Calculated properties

CaLa2Co2Si3O12 in I41/acd
functional: r²SCAN+U
volume: 12 Å³ per atom

CoIr4 in I4/m
functional: r2SCAN meta-GGA
volume: 14 Å³ per atom

RhSbTe in Pnma, no. 62
functional: r2SCAN meta-GGA
volume: 24 Å³ per atom

CsC$_8$Te in P$\bar{1}$, no. 2
functional: r2SCAN meta-GGA
volume: 20 Å³ per atom

yttrium orthoaluminate perovskite
functional: r2SCAN meta-GGA
volume: 10 Å³ per atom
experiment: YAlO3 (P63/mmc): volume 12.34 Å³/atom (diffraction)

Pt2B in Pnnm
functional: r2SCAN meta-GGA
volume: 13 Å³ per atom

KTa$_2$S$_4$ in Pmmn, no. 59
functional: r2SCAN meta-GGA
volume: 23 Å³ per atom

Dy$_2$NiSn$_6$ in Fm$\bar{3}$m, no. 225
functional: r2SCAN meta-GGA
volume: 25 Å³ per atom

Fe$_2$Ga(AsO$_4$)$_3$ in C2, no. 5
functional: HSE06 hybrid DFT
volume: 15 Å³ per atom

Cu$_2$CdGeO$_4$ in I$\bar{4}$2m, no. 121
functional: DFT (PBEsol)
volume: 13 Å³ per atom

ordered Li$_3$Mg$_{0.5}$Cd$_{1.5}$SbO$_6$ in P2, no. 3
functional: r2SCAN meta-GGA
volume: 11 Å³ per atom

Mg$_3$Mo$_7$O$_{24}$ in R$\bar{3}$c, no. 167
functional: r²SCAN+U
volume: 16 Å³ per atom

ScNiAl in Imma, no. 74
functional: r2SCAN meta-GGA
volume: 15 Å³ per atom

CoGaAl$_2$O$_6$ in Cm, no. 8
functional: r2SCAN meta-GGA
volume: 10 Å³ per atom

V$_{15}$CuC$_{16}$ in Im$\bar{3}$m, no. 229, spin-restricted
functional: r2SCAN meta-GGA
volume: 9 Å³ per atom

V$_3$WRe$_5$Al in I4/mmm, no. 139
functional: r2SCAN meta-GGA
volume: 14 Å³ per atom